Computed values

hexagonal Li-Ag compound Li5Ag (space group P-62m, #189) was studied in DFT-PBEsol, where its electronic density of states near the Fermi level (within about 0.2 eV) equals 0.407 states/eV per atom, its isotropic shear modulus μ (Hill approximation) equals 9.08 GPa, its polycrystalline Young's modulus (Hill) equals 23.97 GPa, its c11 equals 32.92 GPa, its c12 equals 20.56 GPa and its c13 equals 10.96 GPa.
Within DFT-r2SCAN, trigonal Ti2VSiC4 (space group P3m1, #156) (in the WTi2SiC4 lattice) is found to have a nearest-neighbor distance averaged over all atoms of 1.963 Å and an average distance from the V site to its 4 nearest neighbors of 1.981 Å.
Within PET-OMat-S (machine-learned potential), monoclinic Ca-Pt compound Ca4Pt (space group P2/m, #10) is found to have a ΔE_f of -0.43 eV per atom.
tetragonal Nb-Cu-Ag compound NbCu2Ag (space group P4/mmm, #123) was studied in PET-OMAD-S (machine-learned potential), where its isotropic shear modulus μ (Hill approximation) equals 44.16 GPa, its polycrystalline Young's modulus (Hill) equals 119.8 GPa, its c11 equals 199.1 GPa, its c12 equals 106.3 GPa, its c13 equals 121.1 GPa and its c33 equals 163.7 GPa.
tetragonal CdK2SiO4 (space group I-4, #82) was studied in DFT-HSE06, where its computed VBM–CBM gap equals 4.40 eV.
rhombohedral potassium indium thallium iodide K2InTlI6 (space group R3, #146) was studied in DFT-r2SCAN (remark: without LO-TO splitting), where its highest phonon wavenumber at q = 0 (without LO–TO splitting) equals 123 cm^-1.
orthorhombic Rh-Pt compound RhPt5 (space group Cmmm, #65) (+1.5% (010) biaxial strain) was studied in DFT-HSE06, where its electronic density of states near the Fermi level (within about 0.2 eV) equals 1.350 states/eV per atom, its energy difference ΔE with respect to the unstrained lattice equals 5.697 meV per atom and its avg. in-plane stress (+ = tension) equals 3.380 GPa.
Within DFT-PBEsol, trigonal Lu2LaNO2 (space group P-3m1, #164) is found to have a c33 of 269.5 GPa, a c44 of 124.9 GPa, a Drude plasma energy ħω_p averaged over directions of 3.872 eV, a ħω_p,ab of 4.097 eV, a free-carrier plasma energy in the c direction of 3.376 eV and a product of resistivity and electron mean free path, averaged over directions of 24.02 10⁻¹⁶ Ω m².
orthorhombic bismuth molybdenum nitride BiMoN3 (space group Cmcm, #63) was studied in WC, where its lowest optical phonon frequency at Γ (imaginary shown as negative) equals -50.00 cm^-1.
Within PET-MAD-S 1.6 (machine-learned potential), trigonal Al2In2PAs3 (space group P3m1, #156) (remark: without LO-TO splitting) is found to have a highest phonon wavenumber at q = 0 (without LO–TO splitting) of 426 cm^-1.
B3AlSb3As (space group Amm2) (at 1.5 GPa) was studied in DFT-r2SCAN, where its lowest optical phonon frequency at Γ (imaginary shown as negative) equals 79.23 cm^-1.
Within SevenNet-l3i5 (machine-learned potential), CsRbOsO2F4 (space group Cm) is found to have an average volume per atom of 18.9 Å3/atom.
AlGeO3 (space group P-31m) (at 10 GPa) was studied in DFT-HSE06, where its computed VBM–CBM gap equals 5.76 eV.
tetragonal Zn2La2PSbO2 (space group P4mm, #99) (uniaxial [100] strain of +1.5%) was studied in PET-OMAD-S (machine-learned potential), where its energy difference ΔE with respect to the unstrained lattice equals 1.186 meV per atom and its uniaxial stress (tension positive) equals 1.288 GPa.
Within DFT-r2SCAN, spinel Ti2MgO4 (+2% (110) biaxial strain) (remark: without LO-TO splitting) is found to have a highest phonon wavenumber at q = 0 (without LO–TO splitting) of 632 cm^-1.
Within DFT-r2SCAN, orthorhombic titanium selenide TiSe2 (space group Pbcn, #60) is found to have an average volume per atom of 22.1 Å3/atom. As measured, TiSe2 (P-3m1) has a volume of 21.80 Å³/atom (diffraction).
Within PET-MAD-S 1.6 (machine-learned potential), rhombohedral Ag-In compound AgIn2 (space group R-3m, #166) (remark: doubtful: it relaxed to a cell whose proportions differ from the given one's by over 8%) is found to have a ΔE_f of 0.04 eV per atom.
CsLiSeO4 (space group F-43m) was studied in DFT-PBEsol, where its computed direct band gap equals 4.136 eV.
Within PET-OMat-S (machine-learned potential), tetragonal ordered Fe3Sn0.5Ge0.5 (space group P4/mmm, #123) is found to have a K_0 of 115 GPa.
tetragonal magnesium cadmium mercury selenide MgCdHg2Se4 (space group I-42m, #121) (uniaxial [100] strain of -0.8%) was studied in DFT-PBEsol (remark: without LO-TO splitting), where its highest phonon wavenumber at q = 0 (without LO–TO splitting) equals 271 cm^-1.
cubic Ti-Bi compound Ti3Bi (space group Pm-3n, #223) was studied in PET-OMAD-S (machine-learned potential), where its ΔE_f equals -0.21 eV per atom.
orthorhombic tungsten titanium nitride WTi3N4 (space group Pmm2, #25) was studied in DFT-r2SCAN, where its ΔE_f equals -1.43 eV per atom.
Within DD-r2SCANH, tetragonal francium cadmium hydride Fr2CdH4 (space group I4/mmm, #139) is found to have a computed VBM–CBM gap of 3.16 eV.
Na2CdSnSTe3 (space group Cm) was studied in DFT-PBEsol, where its ΔE_f equals -0.52 eV per atom.
rhombohedral Al4PAs2Sb (space group R3m, #160) (uniaxial [0001] strain of +3%) was studied in SOGGA (remark: doubtful: the gap is so narrow that the bands may be crossed or inverted), where its computed direct band gap equals 0.452 eV.
Within DFT-r2SCAN, cubic francium potassium yttrium bromide Fr2KYBr6 (space group Fm-3m, #225) is found to have a computed VBM–CBM gap of 4.87 eV.
trigonal scandium indium aluminum nitride Sc2InAl3N6 (space group P3m1, #156) was studied in N12, where its average volume per atom equals 9.8 Å3/atom.
Sn3ZnO4 (space group Amm2) (-2% biaxial strain in the (001) plane) was studied in rVV10, where its energy difference ΔE with respect to the unstrained lattice equals 7.273 meV per atom and its avg. in-plane stress (+ = tension) equals -3.257 GPa.
cubic Nb-Rh-Au compound Nb6RhAu (space group Pm-3, #200) was studied in DFT-r2SCAN, where its K_0 equals 205 GPa.
Within DFT-HSE06, tetragonal ScSbSe (space group I4/mmm, #139) (remark: doubtful) is found to have a computed direct band gap of 0.745 eV.
Within PET-OMat-S (machine-learned potential), Ni2B (space group P63/mmc) is found to have a ΔE_f of -0.10 eV per atom. Experiment gives Ni2B (tetragonal, I4/mcm) a formation enthalpy of -63.8 kJ/mol (298 K).
Within DFT-PBEsol, cubic Na3SeO4H (space group P-43m, #215) is found to have a K_0 of 37 GPa.